Calculated properties

Q: What does DFT (PBEsol) give for tetra-auricupride (AuCu)?
A: The electronic density of states near the Fermi level (within about 0.4 eV) is 0.300 states/eV per atom.

Task: estimate the SevenNet-l3i5 (machine-learned potential) result for the (11$\bar{2}$0) rhombohedral Al1 La2 O6 Sc1 surface (R$\bar{3}$) (t$_{film}$ = 5.6 Å).
Answer: surface energy γ 0.92 J m⁻²

Q: What does DFT (PBEsol) give for a neutral O vacancy (site 1 of 2) in SrHfO3 (Pnma) (40-atom cell, from the pure elements)?
A: The E$_{form}$ is 6.76 eV.

Task: estimate the LAK result for orthorhombic Sn1 Te4 W1 (Imma).
Answer: electronic density of states near the Fermi level (within about 0.4 eV) 0.462 states/eV per atom

Task: estimate the r2SCAN meta-GGA result for Hf substituting for Nb in Zr3NbC4 (R-3m) (1 in 4).
Answer: ΔE$_{sub}$ -0.99 eV

Task: estimate the PBE+D3(BJ) result for a Tl-for-Cd substitution (TlCd) (next to 3 S and 1 Te) in monoclinic Cd2 Mg1 S3 Te1 Zn1 (Pm) (1 out of 8) (remark: doubtful: it includes the strain energy of another functional's geometry).
Answer: ΔE$_{sub}$ 1.42 eV

Q: What does BLYP give for the (0001) surface of beta-Sn3N4 (P63/m) (3.4 Å film) (remark: doubtful: it includes the strain energy of another functional's geometry)?
A: The surface energy γ is 0.75 J m⁻².

Task: estimate the DFT-LDA result for the (11-20) surface of Ga5PAs2Sb2 (R3m) (4.1 Å film).
Answer: calculated lowest direct band-gap energy E$_{dir}$ 1.541 eV

Task: estimate the PBE+D3(BJ) result for a neutral Sn-site vacancy (VSn) in trigonal S4 Sn1 Ti1 (P$\bar{3}$m1) (24-atom supercell).
Answer: average outward movement of the atoms coordinating the defect site -0.280 Å and maximum host-atom displacement Δr$_{max}$ 1.751 Å

Q: What does HSE06@PBE give for the (11$\bar{2}$0) trigonal Hg1 Mg1 S4 Zn2 surface (P3m1) (t$_{film}$ = 3.9 Å)?
A: The ionization potential (IP) is 6.90 eV.

Q: What does DFT (PBE) give for orthorhombic Hf1 O6 Pb2 Sn1 (Pmm2)?
A: The unit cell dimension a is 4.148 Å, the cell length b is 8.244 Å, the length of lattice vector c is 4.208 Å, the D$_{calc}$ is 9.321 g cm⁻³, the average nearest-neighbor distance ⟨d$_{NN}$⟩ is 2.153 Å and the Hf–neighbour distance averaged over the 6 closest atoms is 2.091 Å.

Q: What does HSE06@PBE give for a (10$\bar{1}$0)-oriented slab of Ga1 Sb1 (thickness ≈ 11 Å, As substituted for the outermost Sb)?
A: The conduction band minimum below the vacuum level is 3.92 eV.

Task: estimate the r2SCAN meta-GGA result for the (010) surface of PtPdSi2 (Pmn21) (5.5 Å film).
Answer: average nearest-neighbor distance ⟨d$_{NN}$⟩ 2.396 Å, slab thickness between the outermost nuclei 4.512 Å and shortest interatomic distance d$_{min}$ 2.368 Å

Q: What does DFT-LDA give for rhombohedral Ge1 Sb2 Se2 Te2 (R3m)?
A: The single-crystal elastic constant C33 is 59.68 GPa, the single-crystal elastic constant C44 is 41.61 GPa and the Poisson's ratio ν$_H$ in the Hill approximation is 0.231.

Task: estimate the DFT (PBEsol) result for orthorhombic Ir3 O8 Ru1 (Cmmm).
Answer: unit cell dimension a 6.333 Å, cell length b 6.335 Å and length of lattice vector c 6.298 Å

Q: What does DFT (PBEsol) give for a Sn-for-Ga substitution (SnGa) in trigonal Al2 Ga1 N3 (P3m1) (1 out of 4) (remark: doubtful)?
A: The cell spin magnetic moment is 0.425 μ_B and the largest local magnetic moment (spin contribution) is 0.040 μ_B.

Task: estimate the optB88-vdW result for a Fe-for-W substitution (FeW) (site 2 of 4) in trigonal ordered WSe$_{0.25}$Te$_{1.75}$ (P3m1) (1 out of 12).
Answer: cell spin magnetic moment 2 μ_B and largest local magnetic moment (spin contribution) 1.657 μ_B

Q: What does GFN1-xTB (tight binding) give for cubic ordered Si$_{0.75}$Ge$_{0.25}$C (Pm$\bar{3}$m)?
A: The mean atomic volume is 9.5 Å^3/atom.

Task: estimate the r2SCAN meta-GGA result for tetragonal Au1 Hf2 (I4/mmm).
Answer: electronic density of states near the Fermi level (within about 0.2 eV) 0.308 states/eV per atom and average band velocity magnitude at E$_F$ 5.510 10⁵ m/s

Q: What does r2SCAN meta-GGA give for the (110) tetragonal ordered PbS$_{0.5}$Se$_{0.5}$ surface (P4mm) (t$_{film}$ = 15.3 Å)?
A: The calculated band gap is 1.03 eV.
Experimentally, bulk PbS0.5Se0.5 (alloy, Fm-3m) has a band gap of 0.33 eV (300 K).

Q: What does DFT (PBEsol) give for a 2D slab of Hf1 O8 Ti1 V2 (remark: doubtful: the cell and its end members may not have kept one structure)?
A: The mixing enthalpy ΔH$_{mix}$ with respect to TiVO$_4$ and HfVO$_4$ in the same 2D structure is 10.78 meV per atom.

Q: What does PW91 give for a Bi-for-Si substitution (BiSi) (site 4 of 5) in trigonal C4 Ge2 Si5 Sn1 (P3m1) (1 out of 15)?
A: The electronic density of states near the Fermi level (within about 0.4 eV) is 0.150 states/eV per atom.

Q: What does LAK give for a neutral C interstitial (C$_\text{i}$) in hexagonal Al1 C1 Mo1 Nb1 (P$\bar{6}$m2) (32-site supercell, all Δμ = 0 relative to the elemental phases) (remark: doubtful: it includes the strain energy of another functional's geometry)?
A: The E$_{form}$ is 0.92 eV.

Task: estimate the PET-OMat-S (machine-learned potential) result for orthorhombic As3 Ga3 In1 Sb1 (Amm2).
Answer: longitudinal sound velocity v$_l$ (polycrystalline) 4.113 km s⁻¹, transverse wave speed c$_T$ in a polycrystalline solid 2.337 km s⁻¹ and θ$_D$^el 258.0 K

Task: estimate the rev-vdW-DF2 result for a Br-for-Se substitution (BrSe) in hexagonal Nb1 Se2 Te2 W1 (P$\bar{6}$m2) (1 out of 8).
Answer: electronic density of states near the Fermi level (within about 0.4 eV) 0.600 states/eV per atom

Q: What does DFT (PBE) give for a Zr-for-In substitution (ZrIn) in trigonal Al1 In1 N3 Sc1 (P3m1) (1 out of 4) (remark: doubtful: it includes the strain energy of another functional's geometry)?
A: The ΔE$_{sub}$ is -3.55 eV.

Task: estimate the DFT (PBE) result for the (100) orthorhombic Bi1 Ga1 Ni2 surface (Pmn2$_1$) (t$_{film}$ = 8.1 Å).
Answer: average nearest-neighbor distance ⟨d$_{NN}$⟩ 2.493 Å, slab thickness between the outermost nuclei 6.355 Å and shortest interatomic distance d$_{min}$ 2.402 Å

Q: What does PBE+D3(BJ) give for a 2D slab of rhombohedral Cd1 Cl2 (R$\bar{3}$m) (1 layer thick)?
A: The energy of cleavage is 0.19 J m⁻².

Task: estimate the DFT (PBEsol) result for the (100) surface of ScCo2Si2 (I4/mmm) (7.5 Å film).
Answer: surface energy γ 2.55 J m⁻²

Task: estimate the PET-OMAD-S (machine-learned potential) result for orthorhombic Pd1 Si2 Ti1 (Pmc2$_1$).
Answer: ΔE$_f$ -0.56 eV atom⁻¹

Task: estimate the MACE-MPA-0 (machine-learned potential) result for tetragonal As2 Fe1 Rb1 Zr1 (I$\bar{4}$m2) (remark: doubtful: it relaxed to a cell whose proportions differ from the given one's by over 8%).
Answer: softest optical mode frequency at q = 0 (negative if unstable) 55.74 cm-1

Q: What does rVV10 give for alpha-SnS (Pnma)?
A: The ΔE$_f$ is -0.62 eV atom⁻¹.
When it is measured, the formation enthalpy is -100 kJ/mol (298 K).